| compound | space group | case | theory | volume [Å³/atom] | lab value |
|---|---|---|---|---|---|
| niobium molybdenum tantalum sulfide NbMo2TaS8 | P-6m2, hexagonal | external pressure of 2 GPa | r2SCAN+D3(BJ) | 18.0 | - |
| Cu | Fm-3m | - | DFT (PBEsol) | 11.4 | volume = 11.81 Å³/atom (diffraction) |
| intermetallic Ni2RuCuAl2 | P-4m2, tetragonal | external pressure of 5 GPa | DFT (PBE) | 14.7 | - |
| hafnium molybdenum nitride HfMoN2 | P-3m1, trigonal | - | DFT (PBE) | 11.0 | - |
| intermetallic TaW7 | P2/m, monoclinic | under uniaxial strain of -1.5% in the [001] direction | PET-OMat-S (machine-learned potential) | 16.3 | - |
| magnesium zinc oxide MgZn2O3 | P63mc, hexagonal | - | DFT (PBEsol) | 11.8 | - |
| Ge11Si | Cm, monoclinic | - | DFT (r2SCAN) | 22.6 | - |
| NbWSi4 | Amm2 | +1.2% biaxial strain in the (010) plane | DFT (r2SCAN) | 14.5 | - |
| gallium aluminum oxide GaAlO3 | R-3, rhombohedral | under uniaxial strain of +1.2% in the [0001] direction | DFT (PBE) | 9.5 | - |
| HfZrPtSe6 | P3m1 | - | PBE+D3(BJ) | 23.0 | - |
| AsTe | Fm-3m, cubic | -1% biaxial strain parallel to (111) | PET-OMat-S (machine-learned potential) | 25.8 | - |
| thulium manganese boride Tm2Mn21B6 | Fm-3m, cubic | - | DFT (PBE) | 10.8 | - |